Calculated properties

[B3LYP] orthorhombic Cs2Hg3S4 (Ibam): theoretical band gap = 2.99 eV [experimental value: band gap 2.81 eV (direct)]
[optB86b-vdW] monoclinic Ag2MoI4O14 (C2/c): cell length a = 12.378 Å, unit-cell edge length b = 5.673 Å, c-axis length = 17.396 Å, β angle = 98.97 deg
[B3LYP] orthorhombic Ba4B11O20F (Cmc2_1), using the r²SCAN-relaxed structure: theoretical direct band gap = 7.00 eV
[PBE0] full-Heusler Co2VGa: spin moment at the Co site = 1.57 Bohr magnetons, spin moment at the V site = 0.75 Bohr magnetons
[DFT-HSE06] antifluorite K2O (Fm-3m): ΔH_f = -0.98 eV atom⁻¹ [experimental value: formation enthalpy -363.2 kJ/mol, or -1.255 eV/atom (cubic, 298.15 K)]
[HSEsol] hessite (silver telluride): cell length a = 7.904 Å, unit-cell edge length b = 4.426 Å, c-axis length = 8.958 Å, β angle = 122.04 deg [experimental value: a = 8.162, b = 4.467, c = 8.973 Å (monoclinic beta phase, P21/c setting, on the paper's own axes)]
[MS2] zinc-blende BP (F-43m): compression modulus = 177 GPa [experimental value: bulk modulus 169 GPa]
[PBE0] δ-yttrium sulfide, using the r²SCAN-relaxed structure: theoretical band gap = 3.08 eV [experimental value: band gap 2.58 eV (monoclinic)]
[DFT-PBE] monoclinic molybdenum dioxide: ΔH_f = -1.92 eV atom⁻¹ [experimental value: formation enthalpy -588.9 kJ/mol, or -2.035 eV/atom (298 K)]
[HSE06+D3] Ti2GaN (P63/mmc): compression modulus = 199 GPa [experimental value: bulk modulus 189 GPa (hexagonal, fit to compression data up to about 50 GPa)]
[PET-OMat (a learned potential that was trained on PBE), at its own relaxed structure and not DFT's] L12 CrPt3 (Pm-3m): volume = 14.9 Å3/atom [experimental value: volume 14.52 Å³/atom (diffraction)]
[DFT (LDA)] xenotime holmium phosphate: ΔH_f = -3.43 eV atom⁻¹ [experimental value: formation enthalpy -1972 kJ/mol, or -3.406 eV/atom (powder, 298.15 K, oxide-melt solution calorimetry)]
[DFT-r2SCAN] tetragonal CsAuI3 perovskite: cell length a = 8.358 Å, c-axis length = 12.255 Å [experimental value: a = 8.285, c = 12.085 Å (tetragonal distorted perovskite, single crystal, 298 K, single-crystal X-ray diffraction)]
[BEEF-vdW] orthorhombic silver niobate (Pbcm): cell length a = 5.696 Å, unit-cell edge length b = 5.763 Å, c-axis length = 15.692 Å [experimental value: a = 5.547, b = 5.604, c = 15.642 Å (polycrystal, 295 K, on the paper's own axes)]
[BEEF-vdW] C1b MnPtSn: spin moment at the Mn site = 3.95 Bohr magnetons [experimental value: ordered moment 3.52 μB (cubic half-Heusler, for Mn, 2 K, powder neutron diffraction)]
[optB88-vdW] half-Heusler TiPtSn: cell length a = 6.222 Å [experimental value: a = 6.16 Å (diffraction)]